First-principles data

r2SCAN+D3(BJ) gives HfZr3O8 in Pm (remark: doubtful: it includes the strain energy of another functional's geometry) a formation energy from the elements of -3.72 eV/atom.
DFT-LDA gives Mo₅Lu in #123 an electronic density of states near the Fermi level (within about 0.2 eV) of 0.744 states/eV per atom.
HSE gives Zn₃Pt₅ in #166 (remark: doubtful: it includes the strain energy of another functional's geometry) a formation energy from the elements of -0.51 eV/atom.
PET-MAD-S 1.6 (machine-learned potential) predicts that VW₃CN in #44 (+1.5% isotropic strain within the (010) plane) has a softest optical mode frequency at q = 0 (negative if unstable) of 66.12 cm^-1.
r2SCAN+rVV10 gives Zn₄Ni₂Mn in #166 a volume of 12.6 Å^3/atom.
HSE gives BiAg2GaS4 in I-4 a formation energy from the elements of -0.40 eV/atom.
r²SCAN gives CdMgC₂N₄ in #166 (superlattice with a 1 + 1 repeat) an isotropic average of the lattice thermal conductivity tensor at room temperature of 7.184 W m⁻¹ K⁻¹, a basal-plane (⊥ c) lattice thermal conductivity at room temperature of 7.294 W m⁻¹ K⁻¹ and an average lattice thermal conductivity of the isotopically pure crystal at room temperature of 7.267 W m⁻¹ K⁻¹.
B1WC predicts that ScLiS₂ in #141 has a theoretical minimum direct energy gap of 2.246 eV.
r2SCAN+rVV10 predicts that GaNi₂Co in #123 has a volume of 11.2 Å^3/atom.
GGA-PBEsol predicts that ordered Sn₀.₁Si₀.₉ in #82 (remark: doubtful) has a mean electronic dielectric constant ε∞ of 14.37, an isotropic average of the lattice thermal conductivity tensor at room temperature of 29.59 W m⁻¹ K⁻¹, a basal-plane (⊥ c) lattice thermal conductivity at room temperature of 29.89 W m⁻¹ K⁻¹, a c-axis lattice thermal conductivity at room temperature of 28.98 W m⁻¹ K⁻¹, an average lattice thermal conductivity of the isotopically pure crystal at room temperature of 31.22 W m⁻¹ K⁻¹ and an orientationally averaged refractive index in the long-wavelength limit of 3.790.
r2SCAN+D3(BJ) gives BaBiBS4 in C2/m a theoretical electronic band gap of 2.34 eV. Experimentally, it has a band gap of 2.34 eV (experimental value quoted from Geng et al.).
rVV10 predicts that GeZr₃C₃Sn in #25 has an electronic density of states near the Fermi level (within about 0.2 eV) of 0.481 states/eV per atom.
HSE predicts that Ir₄PtNb in #216 (remark: without LO-TO splitting) has a highest-frequency Γ mode without LO–TO splitting of 310 cm^-1.
PET-OMAD-S (machine-learned potential) gives Pb3ZnSTeSe2 in Amm2 (remark: doubtful: the cell and its end members may not have kept one structure) a ΔH_mix relative to Pb₃ZnSTe₃ (Amm2) and Pb₃ZnSSe₃ (Amm2) of 28.86 meV/atom.
HSE gives SrCuAsF in P4/nmm an electronic density of states near the Fermi level (within about 0.2 eV) of 0.296 states/eV per atom.
optB88-vdW predicts that TeSe₂ in #12 (+2% strain along [001], no Poisson relaxation) has a strain energy per atom of 2.608 meV/atom and a uniaxial stress σ (positive in tension) of 1.442 GPa.